Calculated properties

Calculations on YSc2InN (space group P4/mmm) (-0.75% uniaxial strain along [110]) with r²SCAN yield a volume of 19 Å³/atom.
With r2SCAN+D3(BJ), we obtain for Mg2VI6 (space group P-31m) a volume of 34 Å³/atom.
With vdW-DF3-opt2, we obtain for orthorhombic Ca2CdO3 (space group Immm, no. 71) a volume of 14 Å³/atom.
Calculations on trigonal Al2N3Sc (space group P3m1, no. 156) (at 8 GPa) with PET-MAD-S 1.6+D3(BJ) (machine-learned potential) yield a volume of 11 Å³/atom.
As measured, unstrained RuSn2 (I4/mcm) has a volume of 19.37 Å³/atom (diffraction). With GGA-PBEsol, we obtain for tetragonal RuSn2 (space group I4/mcm, no. 140) (-1.6% biaxial strain parallel to (100)) a volume of 19 Å³/atom.
With GGA-PBEsol, we obtain for orthorhombic AlGa2Sb3 (space group Cmc21, no. 36) a volume of 29 Å³/atom.
Calculations on rhombohedral Hg5SSeTe3 (space group R3m, no. 160) (+2% strain applied along the [0001] axis) with GGA-PBEsol yield a volume of 32 Å³/atom.
Calculations on IrInS (space group Pmn21) with GGA-PBEsol yield a volume of 18 Å³/atom.